DFT results

cadmium(II) telluride [R3m]; r2SCAN+D4 (remark: doubtful); mean high-frequency relative permittivity: 7.412; mean long-wavelength refractive index: 2.723; vs experiment: CdTe (F-43m): electronic permittivity = 7.21, refractive index = 2.6 (at 10000 nm)
Fe5As [Cmmm]; r2SCAN meta-GGA (remark: doubtful: it relaxed to a cell whose proportions differ from the given one's by over 8%); net spin moment: 2.2 Bohr magnetons per atom